{"compound": "CsK2Cu3As2", "space_group": "R-3m", "system": "under 2 GPa pressure", "method": "PET-OMat-S (machine-learned potential)", "average volume per atom [A^3/atom]": 24.9}
{"compound": "Sc3Co2Ga", "space_group": "P4/mmm", "system": "-2.4% uniaxial deformation along [001]", "method": "PET-OMat-S (machine-learned potential)", "average volume per atom [A^3/atom]": 16.4}
{"compound": "MoWSi2C4", "space_group": "P3m1", "method": "DFT-PBEsol", "average volume per atom [A^3/atom]": 11.4}
{"compound": "BaAgI2Br", "space_group": "C2", "method": "DFT-PBEsol", "average volume per atom [A^3/atom]": 36.8}
{"compound": "RbHI2", "space_group": "I4/mcm", "method": "BEEF-vdW", "average volume per atom [A^3/atom]": 41.2}
{"compound": "ZrNbAlC", "space_group": "P-3m1", "method": "MACE-MPA-0 (machine-learned potential)", "average volume per atom [A^3/atom]": 15.9}
{"compound": "Pt2CuZn", "space_group": "Fm-3m", "method": "HSEsol", "average volume per atom [A^3/atom]": 13.4}
{"compound": "V2CuAl", "space_group": "I4/mmm", "method": "PET-OMAD-S (machine-learned potential)", "average volume per atom [A^3/atom]": 12.8}
{"compound": "SrTaNO2", "space_group": "Ima2", "method": "DFT-r2SCAN", "average volume per atom [A^3/atom]": 13.1}
{"compound": "BaSnZnSb2", "space_group": "Cmc2_1", "system": "under 3 GPa pressure", "method": "HSE03", "average volume per atom [A^3/atom]": 29.3}
{"compound": "GaTaO4", "space_group": "Cmmm", "system": "+2% uniaxial strain along [100]", "method": "rSCAN", "average volume per atom [A^3/atom]": 11.1}
{"compound": "InAs", "space_group": "P4/nmm", "measured": "InAs (F-43m): volume = 27.79 Å³/atom (diffraction)", "method": "rVV10", "average volume per atom [A^3/atom]": 25.7}
{"compound": "PtAgCu", "space_group": "I4mm", "method": "SOGGA11", "average volume per atom [A^3/atom]": 15.2}
{"compound": "Zr2N", "space_group": "P4_2/mnm", "method": "DFT (LDA)", "average volume per atom [A^3/atom]": 15.4}
{"compound": "Be2SSe", "space_group": "P-4m2", "system": "under 2 GPa pressure", "method": "DFT-r2SCAN", "average volume per atom [A^3/atom]": 15.5}
{"compound": "NbMo3", "space_group": "P4/mmm", "method": "TM", "average volume per atom [A^3/atom]": 16.1}